Computed values

underdense amorphous InGaZnO4 of density 5.53 g/cm³, O atom (bonded to 1 Ga and 2 Zn; 3.49 Å from the defect) at an O vacancy (charge 0; the missing O was bonded to 1 Ga and 2 Zn; nearest metals Ga at 1.4 Å, Zn at 1.8 Å, Ga at 2.9 Å, Zn at 3.1 Å and Ga at 3.8 Å); r2SCAN meta-GGA (remark: not checked against measurements; a learned potential made the glass; with the core hole its sign may differ); initial-state O 1s core-level binding energy shift relative to the O average in the defect-free film 0.07 eV; O 1s binding energy shift without final-state effects, relative to the same atom in the absence of the defect 0.08 eV
intermediate in the aqueous cleavage of the Si-O bond of Si(CH3)(OH)2-OSi(OH)3 (a cluster model of a low-k organosilicate) by F⁻, 3 further explicit waters, etchant at 1 mol/L, associative path; at this point: adduct; B3LYP-D4/C-PCM; Si-O bond distance (bond to the leaving group) 1.778 Å; Si–F bond distance (new bond) 1.783 Å; ∠(new bond, bond to LG) 174 deg
SiO2/Si0.75Ge0.25(110) strained to Si, Si atom (bonded to 3 Si at 2.33 to 2.35 Å; 2.7 Å from the defect's centre; 2.3 Å into the Si0.75Ge0.25 from the interface) at a Si vacancy (charge 0; 4.5 Å into the Si0.75Ge0.25 from the interface) in a stack; HSE06 hybrid DFT (remark: one small model of the interface); q_IAO(Si) in the ground state -0.06 e
ZrSi2-type HfGe2, axes c < a < b; r2SCAN meta-GGA; cell parameter a 3.787 Å; b 15.036 Å; lattice constant c 3.749 Å [measured: a = 3.793 Å (polycrystal, powder X-ray diffraction, on the paper's own axes)]
SiClCH3 adspecies on the Si termination of TaSi2(10-12); optB88-vdW//rev-vdW-DF2 (remark: the same calculation in rev-vdW-DF2 missed its lab check); reaction energy of formation from gaseous CH4, SiH4, HCl and H2 -1.22 eV
polar orthorhombic (Pca21) ZrO2 with Ce on 6.25% of the cation sites, (001) film at 0% biaxial strain, one quasi-random Zr30Ce2O64 cell, uniform polarization reversal through the tetragonal structure; DFT (PBEsol) (remark: not checked against measurements); barrier height for polarization switching 33.2 meV per formula unit; energy of the switched state relative to the initial state, with the dopant sites unchanged 2.4 meV per formula unit; switched charge density along c divided by two (Ps) 51.4 μC/cm²
a shorted capacitor of wurtzite AlN (0001) between LaO-ended LaNiO3(001) electrodes, 8 cation planes thick, cubic perovskite LaNiO3 strained to fit the film, abrupt single-domain model; PBEsol on r2SCAN+rVV10 geometries (remark: the same calculation in r2SCAN+rVV10 missed its lab check; an electrode reconstructed; a band edge is near the Fermi level in r2SCAN+rVV10, so carriers may spill into the film; includes any change in the interface's bonding); change in electron Schottky barrier height on polarization reversal (P away from minus toward the electrode) 3.97 eV
amorphous In-Ga mixed oxide with a molar In-to-Ga ratio of 3:1, O atom (bonded to 3 In and 1 Ga at 1.92 to 2.41 Å), defect-free, quenched sample 4; LAK on r2SCAN geometries (remark: such values missed their lab check; a learned potential made the glass); ¹⁷O QCC (C_Q) -3.79 MHz
4H-SiC, silicon-on-carbon antisite next to oxygen at an interstitial site, 4H polytype, charge +2, C1 symmetry, local vibrational mode: the 2nd highest of 5, mostly of atoms other than the defect's O and Si, in a phonon gap; r2SCAN meta-GGA (remark: its lab check passed, but had no case like this); wave number within the harmonic approximation 708 cm-1; ¹⁸O-labelled mode wavenumber in the harmonic approximation (label replacing the ¹⁶O of the defect) 706 cm-1; wavenumber ν̃ in the harmonic approximation (Si-30 replacing Si-28 on the defect's Si site) 707 cm-1
C (Fd-3m, No. 227), In substituting for C at an intrinsic stacking fault (ISF) on (111), charge -1; HSE06 on r2SCAN geometries (VASP) (remark: not checked against measurements); E_seg at the site nearest the fault plane, negative for binding -0.974 eV
Si36N22C28H54 model of a-SiCN:H at 39 at% H, reaction Si-C + H2S → Si-SH + H-C of one molecule with one Si-C bond, at one 1.9 Å bond picked as typical, with the attacked Si bonded to 1 N and 3 C, and the leaving C to 1 H and 3 Si at angles of 104°, 110° and 121° to the bond, at the transition state; r2SCAN+rVV10 (remark: the glass is a bond-switching model); QTAIM charge of the attacked Si center 2.73 e; AIM charge on the departing carbon atom -1.68 e; partial charge (Bader) on the molecule's S -0.47 e; partial charge (Bader) on the transferred H 0.08 e
hydroxylated anatase TiO2(001) with 4.7 terminal OH/nm², reaction OH* + EtSH → SEt* + H2O (surface group's replacement), 1.28 nm² cell; r2SCAN+rVV10; d(Ti-S) of the new bond, product 2.33 Å